First-principles data

bismuth titanate in I4/mmm by r²SCAN -> atomic volume 12.5 Å³/atom; vs expt.: Bi4Ti3O12 (Fmmm): volume = 12.97 Å³/atom (diffraction)
KNi10Ge5 in P4/m, (001) surface by r²SCAN -> r²SCAN adsorption energy of H -0.27 eV